First-principles data

Formula, Symmetry, Case, Functional, Remark, Result, measured
YTaO4, P21, -, PBE0@PBE, -, computed largest eigenvalue gap in the neighborhood of the Fermi level 5.759 eV; computed E_LUMO − E_HOMO 5.759 eV, "YTaO4 (P2/c): optical gap 5.1 eV (at an unstated temperature, from absorption and luminescence, on a powder)"
ordered Ge1.5Si1.5N4, R3, "point defect Va_Si[0], 28-atom supercell", AM05, -, computed largest eigenvalue gap in the neighborhood of the Fermi level 2.065 eV; computed E_LUMO − E_HOMO 0.000 eV, -
K5NaSb2O8, P2, "N substituting for O (site 2 of 4), 6.25% N", HSE06@PBE, doubtful, computed largest eigenvalue gap in the neighborhood of the Fermi level 2.716 eV, -
manganese sulfide, R-3m, "point defect N_S, substituted fraction x = 1/14", PBEsol, -, computed largest eigenvalue gap in the neighborhood of the Fermi level 0.485 eV; computed E_LUMO − E_HOMO 0.000 eV, -
ordered Sn0.5Ge1.5SiN4, Pm, -, PBE+D3, -, computed largest eigenvalue gap in the neighborhood of the Fermi level 2.212 eV; computed E_LUMO − E_HOMO 2.212 eV, -
alpha-GeTe, R3m, "Sb substituting for Te, 1 in 16", AM05, doubtful, computed largest eigenvalue gap in the neighborhood of the Fermi level 0.304 eV; computed E_LUMO − E_HOMO 0.000 eV, "undoped GeTe (R3m): optical gap 0.8 eV (crystalline, approximate absorption edge, probably Burstein-shifted above the true gap)"
CdCl2-type nickel chloride, R-3m, at a (0001) biaxial strain of -4.5%, LDA, -, computed largest eigenvalue gap in the neighborhood of the Fermi level 0.440 eV; computed E_LUMO − E_HOMO 0.440 eV, unstrained NiCl2 (R-3m): band gap 4.7 eV
ordered Sn0.5Si0.5O2, P-421m, "point defect Va_O[0] (next to 2 Si and 1 Sn), 24-atom supercell", HSE06, -, computed largest eigenvalue gap in the neighborhood of the Fermi level 2.765 eV; computed E_LUMO − E_HOMO 2.765 eV, -
ordered K2NaAlAs1.5P0.5, P1, "point defect Va_Na[0], 24-atom supercell", r2SCAN, -, computed largest eigenvalue gap in the neighborhood of the Fermi level 1.592 eV; computed E_LUMO − E_HOMO 0.000 eV, -
AlCl2CrO2, Pmm2, -, rev-vdW-DF2, -, computed largest eigenvalue gap in the neighborhood of the Fermi level 1.039 eV; computed E_LUMO − E_HOMO 1.039 eV, -
GeN4Si2, P21/m, "point defect N_i[0], 28-atom supercell", HSE06@PBE, doubtful, computed largest eigenvalue gap in the neighborhood of the Fermi level 2.817 eV, -
AlAs2B, P-4m2, "point defect Va_B[0], 32-atom supercell", rev-vdW-DF2, "doubtful: the moment doesn't fit the electron count, so bands are partly filled on this k-mesh", computed largest eigenvalue gap in the neighborhood of the Fermi level 0.461 eV; computed E_LUMO − E_HOMO 0.000 eV, -
willemite-II silicon nitride, -, -, SCAN, -, computed largest eigenvalue gap in the neighborhood of the Fermi level 4.701 eV; computed E_LUMO − E_HOMO 4.701 eV, Si3N4 (amorphous): band gap 5.0 eV (298 K)
MoSeTe, P-6m2, "point defect W_Mo (next to 6 Te), substituted fraction x = 1/8", PBE, -, computed largest eigenvalue gap in the neighborhood of the Fermi level 0.612 eV; computed E_LUMO − E_HOMO 0.612 eV, -
ordered Al0.4Ga0.6As, Cm, -, PBEsol, -, computed largest eigenvalue gap in the neighborhood of the Fermi level 0.500 eV; computed E_LUMO − E_HOMO 0.500 eV, "Al0.4Ga0.6As (alloy, F-43m): band gap 1.92 eV (film, 296 K, band-edge photoluminescence peak energy, composition by AES)"
Sc4O3Se2S, C2, -, optB88-vdW, -, computed largest eigenvalue gap in the neighborhood of the Fermi level 0.817 eV; computed E_LUMO − E_HOMO 0.817 eV, -
beta-indium monoselenide, -, -, LDA, -, computed largest eigenvalue gap in the neighborhood of the Fermi level 0.214 eV; computed E_LUMO − E_HOMO 0.214 eV, "band gap 1.27 eV (300 K, optical absorption)"
cesium hexachlorostannate, Fm-3m, "point defect Va_Sn[0], 36-atom supercell", PBEsol, -, computed largest eigenvalue gap in the neighborhood of the Fermi level 1.096 eV; computed E_LUMO − E_HOMO 0.727 eV, "undoped Cs2SnCl6 (vacancy-ordered double perovskite, Fm-3m): band gap 3.9 eV"
WMoS2Se2, P-6m2, "Br substituting for S, 1 in 8", PBE+D3(BJ), -, computed largest eigenvalue gap in the neighborhood of the Fermi level 0.527 eV; computed E_LUMO − E_HOMO 0.000 eV, "WMoS2Se2 (alloy, P63/mmc): optical gap 1.74 eV (nanostructure, UV-Vis absorbance)"
MgO3Zn2, P3m1, "point defect Va_O[0] (site 4 of 6), 36-atom supercell", LDA, -, computed largest eigenvalue gap in the neighborhood of the Fermi level 1.450 eV; computed E_LUMO − E_HOMO 1.450 eV, "MgO3Zn2 (alloy, P63mc): band gap 3.99 eV (film, optical transmission)"
GeLaO5Y, Pc, "point defect N_O (site 4 of 10), substituted fraction x = 1/20", r2SCAN, -, computed largest eigenvalue gap in the neighborhood of the Fermi level 2.018 eV; computed E_LUMO − E_HOMO 1.772 eV, -
ordered In0.5Al0.5Sb, R3m, "point defect In_i[0], 28-atom supercell", PBE, -, computed largest eigenvalue gap in the neighborhood of the Fermi level 0.512 eV; computed E_LUMO − E_HOMO 0.000 eV, -
Be4CdS3Se2, R3m, -, PBEsol+D3(BJ), -, computed largest eigenvalue gap in the neighborhood of the Fermi level 2.077 eV; computed E_LUMO − E_HOMO 2.077 eV, -
BiSbSe3, R3m, under -0.5% of biaxial strain in the (0001) plane, PBE0, -, computed largest eigenvalue gap in the neighborhood of the Fermi level 0.907 eV; computed E_LUMO − E_HOMO 0.907 eV, -